Calculated properties

Ba2Sb2Zn (Ibam, #72) by PBE+D3(BJ) => calculated E_g 0.27 eV
GeSi (R-3m, #166) by PET-MAD-S 1.6 (machine-learned potential) (remark: without LO-TO splitting) => ω_max(Γ) 488 cm⁻¹ [lab value: Si0.5Ge0.5 (diamond-type random alloy, Fd-3m): highest zone-centre phonon = 490 cm⁻¹ (film, 300 K, Raman scattering)]
L10 CoPt (P4/mmm, #123) by AM05 => net spin moment 1.14 μB per atom [lab value: net moment = 1.2 μB/atom]
SrInPb (Pnma) by MACE-MPA-0 (machine-learned potential) => Voigt–Reuss–Hill shear modulus 10.29 GPa, polycrystalline Young's modulus (Hill) 27.47 GPa
MoS4W, 2D sheet by GGA-PBEsol => ionization potential 5.82 eV
Ta2TiN3 (P-6) by GGA-PBEsol => enthalpy of formation -1.45 eV/atom
S3Si2Te3Zn2 (C2/m, #12) by GGA-PBE => average DOS within approximately ±0.2 eV of the Fermi level 0.283 states/eV per atom
TiSiC2 (P63mc), +0.8% biaxial strain in the (11-20) plane by GGA-PBE => average volume per atom 12.0 Å³ per atom
TiO2 (titanium dioxide) (Pnma, #62) by GGA-PBEsol => total (electronic + ionic) dielectric constant 13.1 [lab value: TiO2 (rutile, P42/mnm): static permittivity = 85 (ceramic, 99.5% TiO2)]
RbLaCuO3 (Imm2), at 8 GPa by GGA-PBEsol => average volume per atom 14.2 Å³ per atom
O6Si2Zr (C2, #5) by GGA-PBE => enthalpy of formation -2.95 eV/atom
As2Ga3P (I-4m2, #119) by CHGNet 0.3.0 (machine-learned potential) => average volume per atom 22.6 Å³ per atom
monoclinic calcium carbide-III by r2SCAN meta-GGA => calculated E_g 2.54 eV
Sn5Si9 (Imm2) by MACE-MPA-0 (machine-learned potential) => lowest Γ-point phonon frequency excluding acoustic modes (imaginary reported as negative) 17.47 cm⁻¹
SnZrO3 (P4mm) by r2SCAN meta-GGA => CBM effective mass 0.34 m_0
W3MoGeSi7 (Cm), +2.4% biaxial strain in the (001) plane, other dimensions held by DFT-LDA => average DOS within approximately ±0.4 eV of the Fermi level 0.170 states/eV per atom